DFT results

UO3 in P-1 was studied in HSE, where its theoretical minimum direct band gap equals 3.79 eV. As measured, UO3 (P21) has a band gap of 2.17 eV (experimental value quoted from Idriss).
strontium tellurite in P1, No. 1 was studied in BEEF-vdW, where its magnetic moment per atom equals 0.00 μ_B/atom.
CoSn-type iron monostannide was studied in GGA-PBEsol, where its mean spin polarization of the phonon-limited electrical conductivity equals 25 %, its largest phonon-limited transport spin polarisation along any direction equals 33 %, its unsigned mean current spin polarisation with phonon scattering alone equals 25 % and its electrical resistivity due to phonon scattering at 300 K along the least resistive direction equals 14.90 micro-ohm cm.
Within GGA-PBEsol, Rh2GaAl in P4/mmm, No. 123 is found to have an electrical resistivity due to phonon scattering at 300 K along the least resistive direction of 7.04 micro-ohm cm, a ratio of the largest to the smallest principal resistivity of 1.21 and a resistivity of a square wire of width 8 nm at 300 K of 34.6 micro-ohm cm.
TlGa2S2 in P-6m2, No. 187 was studied in r²SCAN+rVV10, where its hyperbolic window width ΔE equals 0.00 eV, its CIELAB chroma equals 15, its CIE 1976 lightness (L*) equals 54, its a* equals -1, its b* value equals 15 and its lowest principal plasma energy equals 2.29 eV.
Within r²SCAN, beryllium monohydride in C2/m, No. 12 is found to have a magnetic moment per atom of 0.00 μ_B/atom.
Within optB86b-vdW, Ta2ReSbS6 in C2/m, No. 12 is found to have a magnetic moment per atom of 0.00 μ_B/atom.
Within r²SCAN, Nb2Sn in I4/mmm, No. 139 is found to have a mass per unit volume of 8.81 g/cm3, a formation energy with respect to competing phases of 16 meV/atom, a cohesive energy of 5.57 eV per atom and an electronic density of states at the Fermi level N(E_F) of 0.42 per eV per atom.
Within r²SCAN, Y4MgSi3 in P-31m, No. 162 is found to have a mass per unit volume of 4.08 g/cm3, a cohesive energy of 4.70 eV per atom and an electronic density of states at the Fermi level N(E_F) of 0.27 per eV per atom.
Within r²SCAN, Ca2GeN2 in P42/mbc, No. 135 is found to have a mass per unit volume of 3.85 g/cm3, a formation energy with respect to competing phases of -41 meV/atom, a cohesive energy of 4.49 eV per atom and an electronic density of states at the Fermi level N(E_F) of 0.06 per eV per atom.
SbTe in P-3m1, No. 164 was studied in r²SCAN+rVV10, where its hyperbolic window width ΔE equals 0.00 eV, its CIELAB chroma equals 3, its CIE 1976 lightness (L*) equals 88, its a* equals 1, its b* value equals -3 and its solar absorptance of a flat surface equals 32 %.
Ti2GeN in P63/mmc, No. 194 was studied in GGA-PBEsol, where its theoretical band gap equals 0.00 eV.